First-principles data

* La2MnFeSn2 (P-4m2): DFT-PBE volume 26 Å³ per atom
* Mg₂AsBr (R3̄m): PBE+D3 volume 23 Å³ per atom
* wurtzite ZnO (P6₃mc): MACE-MPA-0 (machine-learned potential) volume 12 Å³ per atom [observed: volume 11.90 Å³/atom (293 K, diffraction)]
* Cd₃CoSe₃S (Amm2): DFT-PBE volume 27 Å³ per atom